SrCaNi4 (F-43m) was studied in DFT-r2SCAN, where its mean atomic volume equals 15.8 Å³ per atom.
Within DFT-r2SCAN, Co2Ge (I4/mmm, #139) is found to have a mean atomic volume of 11.8 Å³ per atom.
Nb4CS4 (I4/mcm, #140) (non-spin-polarized) was studied in DFT-r2SCAN, where its mean atomic volume equals 26.4 Å³ per atom.
Within r2SCAN+rVV10, Nb2SrSe4 (Pbcn, #60) is found to have a mean atomic volume of 23.9 Å³ per atom.
WZr2Sc6C8 (R-3, #148) was studied in DFT-r2SCAN, where its mean atomic volume equals 13.3 Å³ per atom.
Within DFT-r2SCAN, TcAlN2 (P-4m2, #115) is found to have a mean atomic volume of 11.0 Å³ per atom.
SbPSeS2 (P21/c, #14) was studied in r2SCAN+D4, where its mean atomic volume equals 25.6 Å³ per atom.
Bi3Ba2SbO12 (P-31m, #162) was studied in r2SCAN+rVV10, where its mean atomic volume equals 16.9 Å³ per atom.
Ga3CdY2Ge (P-3m1, #164) was studied in DFT-PBEsol, where its mean atomic volume equals 20.9 Å³ per atom.
Bi4Nb10WTcO36 (P-1) was studied in DFT-r2SCAN, where its mean atomic volume equals 12.8 Å³ per atom.
Within DFT-r2SCAN, FeNi4Cd (F-43m) is found to have a mean atomic volume of 12.4 Å³ per atom.
Within r2SCAN+rVV10, Al2Ba3As4 (Pnma, #62) is found to have a mean atomic volume of 29.0 Å³ per atom.
TaTiGdO6 (P21/c, #14) was studied in DFT-r2SCAN, where its mean atomic volume equals 11.9 Å³ per atom.
AlZnRe2 (P4mm, #99) was studied in DFT-r2SCAN, where its mean atomic volume equals 14.1 Å³ per atom.
Within DFT-r2SCAN, AlPtNb (Imma, #74) is found to have a mean atomic volume of 15.7 Å³ per atom.
Ir2OsW (P2/m, #10) was studied in DFT-PBEsol, where its mean atomic volume equals 14.3 Å³ per atom.
Within HSEsol, Mg26AgSe26I (F-43m, #216) is found to have a mean atomic volume of 26.2 Å³ per atom.
Sn4LiSe8 (C2/m, #12) was studied in DFT-r2SCAN, where its mean atomic volume equals 26.4 Å³ per atom.
Within DFT-r2SCAN, Ta2ReFeAl2 (Cmcm) is found to have a mean atomic volume of 15.0 Å³ per atom.
Ga3Y (P63/mmc, #194) was studied in DFT-r2SCAN, where its mean atomic volume equals 19.2 Å³ per atom.
Nb9C3P5SBr (P3m1, #156) was studied in r2SCAN+D4, where its mean atomic volume equals 15.2 Å³ per atom.
Within DFT-r2SCAN, IrGa2Cu3O6 (C2/m, #12) is found to have a mean atomic volume of 11.3 Å³ per atom.
PrC16Br2 (Pmma) was studied in r2SCAN+rVV10, where its mean atomic volume equals 14.9 Å³ per atom.
AgCuPt2 (R-3m, #166) was studied in DFT-r2SCAN, where its mean atomic volume equals 14.8 Å³ per atom.
Within DFT-r2SCAN, Mo7TeO24 (P1, #1) is found to have a mean atomic volume of 12.9 Å³ per atom.
Co2YB2 (I4/mmm, #139) was studied in DFT-r2SCAN, where its mean atomic volume equals 11.8 Å³ per atom. Measurements on it find a volume of 11.84 Å³/atom (diffraction).
Within DFT-r2SCAN, AlSc9 (P-6m2, #187) is found to have a mean atomic volume of 24.2 Å³ per atom.
CdAg2SiS4 (Pmn21, #31) was studied in r2SCAN+rVV10, where its mean atomic volume equals 21.9 Å³ per atom.
Within DFT-r2SCAN, Sr5Ga6O14 (P21/c) is found to have a mean atomic volume of 14.5 Å³ per atom.
Within r2SCAN+rVV10, IrCa2 (Fm-3m, #225) is found to have a mean atomic volume of 26.2 Å³ per atom.
Within DFT-r2SCAN, MgAl2Ge2 (P-3m1) is found to have a mean atomic volume of 19.6 Å³ per atom.
Nb5Te4 (I4/m, #87) (non-spin-polarized) was studied in DFT-r2SCAN, where its mean atomic volume equals 22.2 Å³ per atom. Experimentally, Nb5Te4 (I4/m) has a volume of 21.63 Å³/atom (diffraction).